Simulation summary

Compound, Symmetry, System, expt., Theory, Remark, Result
cubic barium fluoride, #225, "Pb_{Ba} defect, 1 in 8", undoped BaF2 (Fm-3m): band gap 10.5 eV, vdW-DF-C09, -, theoretical widest gap near the Fermi level 5.883 eV; theoretical gap between filled and empty levels 5.883 eV
GeBi2Sb2Te7, P-3m1, -, -, HSE06, -, theoretical widest gap near the Fermi level 0.480 eV; theoretical gap between filled and empty levels 0.480 eV
AlPS2Se2, #81, "Al_{P}⁰ defect, 24-atom cell", -, PBE+D3, -, theoretical widest gap near the Fermi level 1.601 eV; theoretical gap between filled and empty levels 0.000 eV
In2Ga2S3Se, #156, "V_{Ga}⁰ defect (site 2 of 2), 32-atom cell", -, PBE+D3(BJ), "doubtful: the moment doesn't fit the electron count, so bands are partly filled on this k-mesh", theoretical widest gap near the Fermi level 0.465 eV; theoretical gap between filled and empty levels 0.000 eV
CdZn5O6, #156, "V_{O}⁰ defect (site 6 of 6), 36-atom cell", -, HSE06+D3(BJ)-ATM, -, theoretical widest gap near the Fermi level 0.953 eV; theoretical gap between filled and empty levels 0.953 eV
LaYTa2O8, #3, -, -, PBEsol, -, theoretical widest gap near the Fermi level 3.880 eV; theoretical gap between filled and empty levels 3.880 eV
In2Al5PAs6, #1, "P_{Al}⁰ defect (site 1 of 5), 28-atom cell", -, r²SCAN, -, theoretical widest gap near the Fermi level 0.432 eV; theoretical gap between filled and empty levels 0.334 eV
AlCl3, -, "sheet, under +1% of biaxial strain in its plane", -, PBEsol+D3(BJ), -, theoretical widest gap near the Fermi level 5.551 eV; theoretical gap between filled and empty levels 5.551 eV
ScInAl2N4, #156, "V_{Sc}⁰ defect, 32-atom cell", -, vdW-DF-C09, -, theoretical widest gap near the Fermi level 1.332 eV; theoretical gap between filled and empty levels 0.000 eV
Mg2TiSiO6, #8, "V_{Mg}⁰ defect (6-fold site), 30-atom cell", -, PW91, "doubtful: the moment doesn't fit the electron count, so bands are partly filled on this k-mesh", theoretical widest gap near the Fermi level 2.031 eV; theoretical gap between filled and empty levels 0.000 eV
SnSi5C6, #156, "Si_{Sn}⁰ defect, 48-atom cell", -, r2SCANh, -, theoretical widest gap near the Fermi level 2.119 eV; theoretical gap between filled and empty levels 2.119 eV
HfZr2TiO8, #82, "Zr_{i}⁰ defect, 24-atom cell", -, HSEsol, -, theoretical widest gap near the Fermi level 2.895 eV; theoretical gap between filled and empty levels 0.505 eV
tetragonal lanthanum niobate, -, -, "LaNbO4 (C2/c): optical gap 4.35 eV (from a fit that allows for excitons, at an unstated temperature, by diffuse reflectance, on a powder)", PBEsol, -, theoretical widest gap near the Fermi level 4.132 eV; theoretical gap between filled and empty levels 4.132 eV
ordered Ge0.1Si0.9, #82, -, -, SCAN, -, theoretical widest gap near the Fermi level 0.814 eV; theoretical gap between filled and empty levels 0.814 eV
wurtzite magnesium telluride, #186, "Ga_{Mg} defect, 1 in 18", "undoped MgTe (β, wurtzite, P63mc): band gap 3.49 eV (direct)", HSE06, -, theoretical widest gap near the Fermi level 1.498 eV; theoretical gap between filled and empty levels 0.265 eV; largest spin moment on one atom 0.236 μB
InGaO3, #155, "V_{In}⁰ defect, 40-atom cell", "undoped InGaO3 (β-Ga2O3 type, C2/m): band gap 3.3 eV (approximate)", HSE06@PBE, -, theoretical widest gap near the Fermi level 1.151 eV; theoretical gap between filled and empty levels 0.550 eV; net spin moment of the cell 3 μB; largest spin moment on one atom 0.309 μB
ordered Al0.8Ga0.2N, #166, "Ga_{Al}⁰ defect (site 2 of 2), 40-atom cell", -, PBE, -, theoretical widest gap near the Fermi level 2.721 eV; theoretical gap between filled and empty levels 2.721 eV
6H-zinc sulfide, -, "Mg_{Zn} defect (site 2 of 3), 1 in 18", "undoped ZnS (6H, P63mc): band gap 3.84 eV", HSE06+D3(BJ), -, theoretical widest gap near the Fermi level 3.462 eV; theoretical gap between filled and empty levels 3.462 eV
Sb4S4BrI3, #6, -, -, HSE06, -, theoretical widest gap near the Fermi level 2.182 eV; theoretical gap between filled and empty levels 2.182 eV
LiNbO3-type TiMnO3, -, "Mn_{Ti}⁰ defect, 40-atom cell", -, PBEsol, -, theoretical widest gap near the Fermi level 0.379 eV; theoretical gap between filled and empty levels 0.086 eV
YScInN3, #11, "S_{N} defect (next to 3 In, 1 Sc and 2 Y), 1 in 12", -, LDA, -, theoretical widest gap near the Fermi level 0.745 eV; theoretical gap between filled and empty levels 0.000 eV
erniggliite (Tl2As2SnS6), -, "Pb_{As} defect, 1 in 6", "undoped Tl2As2SnS6 (P-3): optical gap 1.68 eV (at an unstated temperature, by diffuse reflectance)", HSE06, -, theoretical widest gap near the Fermi level 1.468 eV; theoretical gap between filled and empty levels 0.135 eV; net spin moment of the cell 1 μB; largest spin moment on one atom 0.114 μB
GaY2N3, #156, -, -, HSE06@PBE, -, theoretical widest gap near the Fermi level 2.036 eV; theoretical gap between filled and empty levels 2.036 eV
YSc4N5, #12, "V_{Sc}⁰ defect (site 1 of 2), 30-atom cell", -, HSE03, "doubtful: the moment doesn't fit the electron count, so bands are partly filled on this k-mesh", theoretical widest gap near the Fermi level 0.895 eV; theoretical gap between filled and empty levels 0.000 eV; net spin moment of the cell 2.25 μB; largest spin moment on one atom 0.415 μB
boron subphosphide, #166, "C_{P} defect, 1 in 4", "undoped B6P (R-3m): band gap 3.3 eV (300 K, indirect)", r²SCAN, "doubtful: the moment doesn't fit the electron count, so bands are partly filled on this k-mesh", theoretical widest gap near the Fermi level 2.632 eV; theoretical gap between filled and empty levels 0.000 eV
ScInAl2O6, #146, "In_{Al}⁰ defect (site 1 of 2), 40-atom cell", -, SCAN, -, theoretical widest gap near the Fermi level 4.027 eV; theoretical gap between filled and empty levels 4.027 eV
ordered AlAs0.5P0.5, #115, -, -, PBE+D3(BJ), -, theoretical widest gap near the Fermi level 1.210 eV; theoretical gap between filled and empty levels 1.210 eV
Ag3Cu5O4, #10, -, -, PBE+D3(BJ), -, theoretical widest gap near the Fermi level 0.467 eV; theoretical gap between filled and empty levels 0.467 eV
Zn2SnGeO6, R3, "Ga substituting for Zn (3-fold site), 1 in 8", -, LDA, -, theoretical widest gap near the Fermi level 1.746 eV; theoretical gap between filled and empty levels 0.000 eV
tetragonal zirconia, -, "Ti_{Zr} defect, 1 in 8", "undoped ZrO2 (tetragonal, P42/nmc): band gap 5.8 eV", PBEsol, -, theoretical widest gap near the Fermi level 3.491 eV; theoretical gap between filled and empty levels 3.491 eV
Hf2GeSiO8, #82, "Ge_{Hf}⁰ defect (site 1 of 2), 24-atom cell", -, HSE06@PBE, -, theoretical widest gap near the Fermi level 3.759 eV; theoretical gap between filled and empty levels 3.759 eV
quartz-type germanium dioxide, -, -, "band gap 6.6 eV (hexagonal, quartz type)", HSE06@PBE, -, theoretical widest gap near the Fermi level 5.292 eV; theoretical gap between filled and empty levels 5.292 eV